Q: What does DFT-PBEsol give for fluorite-type SnO2 (space group Fm-3m)?
A: The volume is 10.9 Å³ per atom.
In experiments on SnO2 (P42/mnm), the volume is 11.92 Å³/atom (diffraction).

Task: estimate the PET-OMat-S (machine-learned potential) result for Ni4GeSi3 (space group R3, no. 146) (under biaxial strain of -2.25% in the (10-10) plane).
Answer: energy relative to the unstrained cell 6.518 meV/atom and mean in-plane stress, positive in tension -3.840 GPa

Task: estimate the HSE06@PBE result for an ultrathin sheet of In2GaSe3.
Answer: theoretical smallest direct gap 2.565 eV

Task: estimate the HSE06@PBE result for Ge3SiO8 (space group C2, no. 5) (+1% axial strain in the [100] direction).
Answer: theoretical band gap 5.48 eV